First-principles data

Within r2SCAN, harmonic, CsSc7Ir6Pt2Al3Te2 [Pmmm] is found to have a lowest zone-center optical phonon frequency from r2SCAN (imaginary modes shown as negative) of 36 cm^-1, a highest Γ-point phonon frequency without LO-TO splitting (r2SCAN) of 389 cm^-1, a lowest phonon frequency at cell-doubling wave vectors from r2SCAN (negative values denote imaginary modes) of 11 cm^-1, a largest imaginary phonon frequency (r2SCAN, given as negative, 0 if none) of 0 cm^-1, a maximum phonon frequency (r2SCAN) of 393 cm^-1 and an average phonon frequency ⟨ω⟩ calculated with r2SCAN of 175 cm^-1.
InHf4S8 [F-43m] was studied in r2SCAN, where its compression modulus equals 41 GPa.
A (110) slab of Ti5Si4 [P4_12_12] was studied in r2SCAN, where its E_surf equals 2.0 J m⁻².
Within r2SCAN, Ca5Sb3 [P6_3/mcm] is found to have a volume of 31 Å³ per atom. In experiments on it, the volume is 31.02 Å³/atom (diffraction).